r2SCAN+D3(BJ) run on CsBe₂BO₃F₂ (R32, No. 155) finished: cell volume per atom = 13 Å^3/atom [measured: volume = 13.58 Å³/atom (293 K, diffraction)]
PBEsol run on InAl₂ (P-3m1, No. 164) finished: ΔEf = 0.1 eV atom⁻¹
MACE-MPA-0+D3(BJ) (machine-learned potential) run on MgAl2S2Se2 (R-3m) finished: elastic stiffness c44 = 16.96 GPa, VRH Poisson's ratio = 0.294
PBE run on SnSi₂C₃ (Cm, No. 8), +0.75% biaxial strain in the (001) plane finished: cell volume per atom = 13 Å^3/atom
r2SCAN+D3(BJ) run on ordered Al₀.₅In₀.₅CuO₂ (P-3m1, No. 164) finished: cell volume per atom = 12 Å^3/atom
PBE run on Dy₅Co₂Bi (I4/mcm, No. 140) finished: cell volume per atom = 25 Å^3/atom
GLLB-SC run on ordered Zr₀.₅Ti₀.₅O₂ (I-4m2, No. 119), +4.5% biaxial strain in the (001) plane, other dimensions held finished: calculated Eg^dir = 4.162 eV [measured: unstrained Zr0.5Ti0.5O2 (alloy, Pbcn): band gap = 3.65 eV (diffuse reflectance at room temperature)]
LDA run on TiSiO₄ (P2, No. 3) (remark: doubtful: it includes the strain energy of another functional's geometry) finished: ΔEf = -3.1 eV atom⁻¹
PBE run on ordered Cd₀.₂Hg₀.₈S (I-4m2, No. 119) (remark: doubtful) finished: GH = 15.49 GPa, Young's modulus (Voigt–Reuss–Hill average) = 42.20 GPa, elastic stiffness c11 = 77.97 GPa, elastic stiffness c12 = 29.94 GPa, elastic stiffness c13 = 45.34 GPa, elastic stiffness c33 = 61.49 GPa
PBEsol run on orthorhombic PbCl₂, +1.2% biaxial strain in the (010) plane finished: a = 7.631 angstrom, cell length b = 4.435 angstrom, cell parameter along the c axis = 9.175 angstrom, calculated density = 5.950 g/cc, average nearest-neighbor distance ⟨dNN⟩ = 2.847 angstrom, minimum first-shell coordination distance d_min of Pb = 2.830 angstrom [measured: PbCl2 (Pnma): a = 7.608, b = 4.525, c = 9.03 Å (diffraction, on the paper's own axes); unstrained PbCl2 (Pnma): density = 5.85 g/cm³ (293 K)]
PBEsol run on NiRu (R-3m) finished: cell volume per atom = 12 Å^3/atom
PET-OMat-S (machine-learned potential) run on Li₂MnN₂ (P-3m1, No. 164), +1.5% uniaxial strain along [1-100], other dimensions held finished: E(ε) − E(0) = 2.031 meV atom⁻¹, axial stress under uniaxial loading (tensile positive) = 5.060 GPa
PBE run on Sn5Ge (F222), -3% biaxial strain in the (001) plane, other dimensions held finished: calculated bandgap = 0.0 eV
PBE run on anatase TiO₂ finished: ΔE relative to Pnma = -7.13 meV atom⁻¹
PBE run on ordered Ba₀.₅Sr₀.₅HfO₃ (P4/mmm, No. 123) finished: ΔEf = -3.4 eV atom⁻¹
PBE run on Sr₂FeH₆ (Fm-3m, No. 225) finished: cell volume per atom = 11 Å^3/atom
LDA run on wurtzite CdSe (P6₃mc, No. 186), +0.75% shear strain between [11-20] and [1-100] finished: calculated Eg^dir = 0.451 eV [measured: unstrained CdSe (hexagonal, P63mc): band gap = 1.7 eV]
PBEsol run on SnS₂ (Fd-3m, No. 227), +1% uniaxial strain along [110] (remark: doubtful) finished: static dielectric constant ε0 = 14 [measured: unstrained SnS2 (P-3m1): static permittivity = 17.8 (in the basal plane, infrared reflectivity)]
PBE run on LaTaO₄ (P-4m2, No. 115) finished: lowest Γ-point phonon frequency excluding acoustic modes (imaginary reported as negative) = -213.3 1/cm
PBE run on PbSn (R-3m, No. 166) finished: ΔEf = 0.0 eV atom⁻¹
PBE run on NiAs-type MoN, -3% uniaxial strain along [1-100] finished: calculated bandgap = 0.0 eV [measured: unstrained MoN (hexagonal, ordered, P63mc): band gap = 0 eV (a metal, no gap)]
PBE run on ordered Sn₀.₅Si₀.₁₂₅Ge₀.₃₇₅ (P3m1, No. 156), +1.2% shear strain between [0001] and [11-20] finished: calculated bandgap = 0.0 eV
PBEsol run on Au3CdSn (P3m1) finished: cell volume per atom = 21 Å^3/atom
PBE+D3 run on InBP₂ (P3m1, No. 156) finished: ΔEf = 0.1 eV atom⁻¹